Computed values

When tetragonal PbGeO$_2$ in P4mm is calculated with rev-vdW-DF2, the elastic constant C$_{13}$ is 17.51 GPa, the elastic constant C$_{33}$ is 40.65 GPa, the elastic constant C$_{44}$ is 18.97 GPa and the Hill-averaged Poisson ratio is 0.299.

When Cd2SSe in P-4m2 is calculated with r2SCAN+rVV10, the elastic constant C$_{13}$ is 53.21 GPa, the elastic constant C$_{33}$ is 69.37 GPa, the elastic constant C$_{44}$ is 22.49 GPa, the Hill-averaged Poisson ratio is 0.381, the polycrystalline longitudinal sound velocity is 3.898 km/s and the v$_t$ (polycrystal) is 1.708 km/s.

Experiment gives TiHfCN (alloy, Fm-3m) a Poisson's ratio of 0.21 (sound velocity). When tetragonal TiHfCN in P4/mmm is calculated with DFT-r2SCAN, the elastic constant C$_{13}$ is 112.3 GPa, the elastic constant C$_{33}$ is 634.5 GPa, the elastic constant C$_{44}$ is 199.1 GPa, the Hill-averaged Poisson ratio is 0.189, the polycrystalline longitudinal sound velocity is 7.536 km/s and the v$_t$ (polycrystal) is 4.667 km/s.

We ran RPBE on Al2PAs in R3m and found that its elastic constant C$_{13}$ is 34.27 GPa, its elastic constant C$_{33}$ is 144.1 GPa and its elastic constant C$_{44}$ is 38.01 GPa.

When hexagonal PI$_3$ in P6$_3$ is calculated with r2SCAN+D3(BJ), the elastic constant C$_{13}$ is 4.67 GPa, the elastic constant C$_{33}$ is 11.90 GPa, the elastic constant C$_{44}$ is 5.11 GPa and the Hill-averaged Poisson ratio is 0.223.

When rhombohedral GeHfN$_2$ in R-3m is calculated with optB88-vdW, the elastic constant C$_{13}$ is 75.25 GPa, the elastic constant C$_{33}$ is 322.5 GPa, the elastic constant C$_{44}$ is 72.36 GPa, the Hill-averaged Poisson ratio is 0.241, the polycrystalline longitudinal sound velocity is 5.740 km/s and the v$_t$ (polycrystal) is 3.354 km/s.

When La4Y2O9 in R3 is calculated with DFT-PBEsol, the elastic constant C$_{13}$ is 87.25 GPa, the elastic constant C$_{33}$ is 142.7 GPa, the elastic constant C$_{44}$ is 65.54 GPa, the Hill-averaged Poisson ratio is 0.360, the polycrystalline longitudinal sound velocity is 5.299 km/s and the v$_t$ (polycrystal) is 2.479 km/s.

When MoAs in I41md is calculated with DFT-PBEsol, the elastic constant C$_{13}$ is 152.1 GPa, the elastic constant C$_{33}$ is 260.0 GPa and the elastic constant C$_{44}$ is 83.41 GPa.

We ran DFT-PBEsol on rhombohedral Ag$_3$Zn in R-3m and found that its elastic constant C$_{13}$ is 76.83 GPa, its elastic constant C$_{33}$ is 197.3 GPa, its elastic constant C$_{44}$ is 31.44 GPa, its Hill-averaged Poisson ratio is 0.364, its polycrystalline longitudinal sound velocity is 4.013 km/s and its v$_t$ (polycrystal) is 1.854 km/s.

When In (A6 (tetragonal), I4/mmm) is measured, the longitudinal speed of sound is 2460 m/s and the transverse speed of sound is 710 m/s. When In (I4/mmm) is measured, the Poisson's ratio is 0.45 (polycrystal, ultrasonic pulse-echo). When hcp In in P63/mmc is calculated with DFT-PBEsol, the elastic constant C$_{13}$ is 38.35 GPa, the elastic constant C$_{33}$ is 62.89 GPa, the elastic constant C$_{44}$ is 4.21 GPa, the Hill-averaged Poisson ratio is 0.454, the polycrystalline longitudinal sound velocity is 2.560 km/s and the v$_t$ (polycrystal) is 0.743 km/s.

We ran DFT-PBEsol on InAuSb2 in P-4m2 and found that its elastic constant C$_{13}$ is 49.65 GPa, its elastic constant C$_{33}$ is 56.35 GPa, its elastic constant C$_{44}$ is 7.55 GPa, its Hill-averaged Poisson ratio is 0.442, its polycrystalline longitudinal sound velocity is 2.879 km/s and its v$_t$ (polycrystal) is 0.928 km/s.

When tetragonal ordered Hf$_{0.5}$Zr$_{0.5}$N in P4/mmm is calculated with revPBE, the elastic constant C$_{13}$ is 108.2 GPa, the elastic constant C$_{33}$ is 514.5 GPa, the elastic constant C$_{44}$ is 113.3 GPa, the Hill-averaged Poisson ratio is 0.251, the polycrystalline longitudinal sound velocity is 6.532 km/s and the v$_t$ (polycrystal) is 3.765 km/s.

Experiment gives Tl (P63/mmc) a C13 of 29 GPa (hexagonal, single crystal, 298 K, adiabatic), a C33 of 54.9 GPa (hexagonal, single crystal, 298 K), a C44 of 7.26 GPa (single crystal, 300 K, ultrasonic pulse-echo), a Poisson's ratio of 0.45 (polycrystal, 295 K), a longitudinal speed of sound of 1630 m/s (293 K) and a transverse speed of sound of 480 m/s. When hexagonal close-packed Tl is calculated with DFT-PBEsol, the elastic constant C$_{13}$ is 29.25 GPa, the elastic constant C$_{33}$ is 65.51 GPa, the elastic constant C$_{44}$ is 9.95 GPa, the Hill-averaged Poisson ratio is 0.415, the polycrystalline longitudinal sound velocity is 1.937 km/s and the v$_t$ (polycrystal) is 0.738 km/s.

When ZnSiCS in P3m1 is calculated with DFT-PBEsol, the elastic constant C$_{13}$ is 59.36 GPa, the elastic constant C$_{33}$ is 330.9 GPa, the elastic constant C$_{44}$ is 64.62 GPa, the Hill-averaged Poisson ratio is 0.242, the polycrystalline longitudinal sound velocity is 7.791 km/s and the v$_t$ (polycrystal) is 4.547 km/s.

We ran PBE+D3(BJ) on rhombohedral BiAsSe$_2$Te in R3m and found that its elastic constant C$_{13}$ is 27.77 GPa, its elastic constant C$_{33}$ is 51.16 GPa, its elastic constant C$_{44}$ is 35.54 GPa and its Hill-averaged Poisson ratio is 0.238.

We ran PBE+D3(BJ) on In2SeS in R3m and found that its elastic constant C$_{13}$ is 13.28 GPa, its elastic constant C$_{33}$ is 35.28 GPa and its elastic constant C$_{44}$ is 10.89 GPa.